First-principles data

r2SCAN+SOC gives vanadium niobium molybdenum phosphide (VNbMoP3) in No. 146 a calculated energy band gap of 0.00 eV.
DFT-LDA gives TaMoPd10 in C2/m a calculated energy band gap of 0.00 eV.
PET-OMAD-S (machine-learned potential) gives scandium aluminum nitride (Sc6AlN7) in No. 71 (-1.6% equibiaxial strain in (001)) an elastic strain energy of 8.460 meV atom⁻¹ and an avg. in-plane stress (+ = tension) of -8.135 GPa.
SevenNet-0 (machine-learned potential) gives Zr4MgSiC2 in P-6m2 a compression modulus of 102 GPa.
rev-vdW-DF2 predicts that yttrium lead germanide (YPbGe) in No. 6 has an YGe2–YPb2 mixing energy (Cmcm endmembers as reference) of 75.97 meV atom⁻¹.
DFT-LDA gives La3ZnIn2 in P4/mmm (+2.25% biaxial strain in the (001) plane) a V/N of 27.4 Å³/atom.
DFT (PBEsol) gives lithium magnesium indium oxide (LiMgInO3) in No. 44 (remark: doubtful) a hole effective mass (harmonic mean over directions) of 1.126 m0.
rVV10 predicts that sodium lead sulfide (Na2Pb2S3) in No. 12 has a calculated energy band gap of 1.00 eV.
DFT-LDA gives intermetallic TiIrCoAl in No. 216 a V/N of 12.9 Å³/atom.
DFT (PBEsol) predicts that WMoO6 in R3m (-1% uniaxial strain along [0001]) (remark: without LO-TO splitting) has a top zone-centre optical mode of 1044 cm-1.
DFT (PBEsol) gives GeHfO3 in No. 160 an aggregate shear-wave velocity VS of 2.548 km s⁻¹ and a θD from the mean sound velocity of 353.6 K.
PET-OMat-S (machine-learned potential) gives Fe2CrCSn in No. 123 ([001] axis strained uniaxially by -1.5%) a lowest zone-center optical phonon frequency (negative if imaginary) of 119.0 cm-1.
DFT (PBEsol) predicts that Sr2CaS3 in P-3m1 has a calculated minimum direct energy gap of 2.815 eV.
hybrid DFT (HSE06) gives intermetallic YAuZnIn in No. 216 a DOS near EF (about ±0.2 eV) of 0.294 states/eV per atom and an average electron speed at the Fermi level of 10.07 10⁵ m/s.
PET-OMat-S (machine-learned potential) predicts that calcium vanadium oxide (Ca3VO4) in No. 13 has a Hill shear modulus of 78.93 GPa, a polycrystalline Young's modulus (Hill) of 192.7 GPa, a Voigt-Reuss-Hill Poisson ratio ν_VRH of 0.221, a polycrystalline P-wave velocity of 7.704 km s⁻¹, an aggregate shear-wave velocity VS of 4.612 km s⁻¹ and a θD from the mean sound velocity of 643.6 K.
hybrid DFT (HSE06) predicts that ScTi2Ga4 in I4/mmm (remark: doubtful: it includes the strain energy of another functional's geometry) has an E_form of -0.58 eV per atom.
DFT (PBEsol) gives InAl6Sb3As4 in No. 12 (external pressure of 2 GPa) a lowest zone-center optical phonon frequency (negative if imaginary) of 45.74 cm-1.
hybrid DFT (HSE06) gives cadmium mercury telluride (CdHg3Te4) in No. 121 (applied [001]–[110] shear of +4.5%) a calculated energy band gap of 0.22 eV.
In the lab, SiO2 (rutile (stishovite), P42/mnm) shows a highest zone-centre phonon of 967 cm⁻¹ (Raman scattering). non-SCC DFTB (tight binding) gives SiO2 (silicon(IV) oxide) in No. 5 (remark: without LO-TO splitting) a top zone-centre optical mode of 1187 cm-1.
hybrid DFT (HSE06) gives strontium nickel bromide (SrNiBr6) in No. 166 (using the RaNiBr6 cell parameters) (remark: without LO-TO splitting) a top zone-centre optical mode of 276 cm-1.
DFT (PBEsol) predicts that intermetallic HfPtZn2 in No. 216 has a calculated energy band gap of 0.00 eV.
DFT (r2SCAN) predicts that TaWGe2Si2 in No. 12 has a DOS near EF (about ±0.2 eV) of 0.243 states/eV per atom, a Drude plasma energy ħω_p averaged over directions of 4.372 eV and a directionally averaged resistivity–mean free path product of 17.70 10⁻¹⁶ Ω m².
PET-OMAD-S (machine-learned potential) predicts that rubidium telluride (RbTe) in No. 55 has a V/N of 37.7 Å³/atom.
DFT (PBEsol) predicts that intermetallic CoPd3Ni8 in No. 12 has a compression modulus of 220 GPa.
DFT (r2SCAN) predicts that sodium gallium hydride (NaGaH) in No. 166 has an E_form of -0.23 eV per atom.
DFT (PBEsol) gives zirconium gallium silicide (Zr2GaSi2) in No. 15 a compression modulus of 139 GPa.
In the lab, CuAl2 (I4/mcm) shows a volume of 14.96 Å³/atom (diffraction). PET-OMat-S (machine-learned potential) gives CuAl2 in Cmcm a V/N of 14.5 Å³/atom.
DFT (r2SCAN) gives Rb4HICl2 in No. 65 a relative permittivity εr (electronic contribution, averaged over directions) of 2.469 and a direction-averaged n(0) of 1.571.
DFT (r2SCAN) predicts that Mg5Se2Te3 in No. 119 (+1.6% strain along the [001] axis, no transverse cell relaxation) has a static dielectric constant κ of 7.3.
In the lab, unstrained Sc2O3 (Ia-3) shows a band gap of 6.0 eV (approximate). DFT (PBEsol) gives monoclinic scandium(III) oxide ([001] axis strained uniaxially by -0.75%) a calculated energy band gap of 3.54 eV.
DD-RSH-CAM predicts that CdI2-type VI2 in P-3m1 (-3% uniaxial strain along [1-100]) has a net magnetization of 1.00 μ_B/atom.
DFT-LDA gives Si4Se7S in No. 156 a calculated energy band gap of 0.28 eV.